Calculated properties

* Al5AsP2Sb2 [P1, no. 1]: PBE formation energy -0.38 eV per atom
* Zr2Zn [I4/mmm]: PBE formation energy -0.18 eV per atom
* Al5InP3As3 [Cm, no. 8]: LDA (remark: doubtful: it includes the strain energy of another functional's geometry) formation energy -0.49 eV per atom
* Nb2O5 [Pbam, no. 55]: LDA formation energy -2.85 eV per atom; vs lab value: Nb2O5 (phase not stated): formation enthalpy = -463.2 kcal/mol (298 K)
* β-GaS [P63/mmc]: PBE+D3(BJ) formation energy -0.73 eV per atom; vs lab value: formation enthalpy = -209.2 kJ/mol (hexagonal, 298 K)
* TlGaGe2Te2 [R3m, no. 160], sheet, thickness 1 layer: LDA formation energy -0.06 eV per atom
* ZrTiO4 [I41/a]: SevenNet-0 (machine-learned potential) formation energy -3.22 eV per atom; vs lab value: ZrTiO4 (alloy, Pbcn): formation enthalpy = -2024 kJ/mol (298 K, oxide-melt solution calorimetry)
* ReSTe [P63mc, no. 186], sheet, thickness 1 layer: PBE (remark: doubtful: it includes the strain energy of another functional's geometry) formation energy 0.02 eV per atom
* NbVO5 [Cm, no. 8]: r²SCAN formation energy -2.65 eV per atom
* Pb6SeTe5 [P-3m1, no. 164]: r²SCAN formation energy -0.54 eV per atom
* FeNiI4 [P21/m, no. 11], sheet, thickness 1 layer: r²SCAN (remark: doubtful: it includes the strain energy of another functional's geometry) formation energy -0.47 eV per atom
* BAl3Sb2As2 [Amm2, no. 38]: MS2 (remark: doubtful: it includes the strain energy of another functional's geometry) formation energy -0.10 eV per atom
* PdTaNbSe6 [Cm, no. 8]: PBE+D3(BJ) formation energy -0.68 eV per atom
* TiWAl6 [C2/m, no. 12]: PBE formation energy -0.29 eV per atom
* PrScAgZn [P4mm]: PBEsol formation energy -0.25 eV per atom
* Sb2Se2S, sheet: PBEsol formation energy -0.22 eV per atom
* Zr3CN2 [P-3m1, no. 164]: PBE formation energy -1.51 eV per atom
* Ge2SnSiO8 [Immm, no. 71]: PBEsol formation energy -1.94 eV per atom
* SiGeC14 [Imm2, no. 44]: PBE formation energy 0.55 eV per atom
* In6As2SbP3 [Cm, no. 8]: revPBE (remark: doubtful: it includes the strain energy of another functional's geometry) formation energy 0.02 eV per atom
* GaAlAsSb [P3m1]: PBEsol+D3(BJ) (remark: doubtful: it includes the strain energy of another functional's geometry) formation energy -0.13 eV per atom
* sulvanite-type Cu3TaS4: LDA (remark: doubtful: it includes the strain energy of another functional's geometry) formation energy -0.66 eV per atom
* Fe2CoCu [Pmmm, no. 47]: PBEsol (remark: doubtful: it includes the strain energy of another functional's geometry) formation energy 0.12 eV per atom
* BiSb3Se4Te2 [Pm, no. 6]: PET-OMAD-S+D3(BJ) (machine-learned potential) formation energy -0.21 eV per atom
* ScAlN2 [Pmmn]: PET-OMat-S (machine-learned potential) formation energy -1.54 eV per atom
* Ge3Sn3N8 [Pm]: PBEsol (remark: doubtful) formation energy 0.09 eV per atom
* 2H-AlN: PBEsol (remark: doubtful: it includes the strain energy of another functional's geometry) formation energy -1.45 eV per atom; vs lab value: formation enthalpy = -76.1 kcal/mol (298 K, dissociation pressure)
* WMoS2Te2 [Cm, no. 8], sheet, thickness 1 layer: rVV10 formation energy -0.40 eV per atom
* In3GaTeSe3 [P3m1, no. 156]: r2SCAN+D3(BJ) formation energy -0.57 eV per atom
* GeSn4SiN8 [Pm, no. 6]: r²SCAN (remark: doubtful: it includes the strain energy of another functional's geometry) formation energy -0.03 eV per atom
* γ-GaSe [R3m]: PBE (remark: doubtful: it includes the strain energy of another functional's geometry) formation energy -0.59 eV per atom; vs lab value: GaSe (phase not stated): formation enthalpy = -35 kcal/mol, or -0.759 eV/atom (298 K, combustion calorimetry)
* Na2Pb7 [P-3m1, no. 164]: PET-OMAD-S (machine-learned potential) (remark: doubtful: it relaxed to a cell whose proportions differ from the given one's by over 8%) formation energy -0.02 eV per atom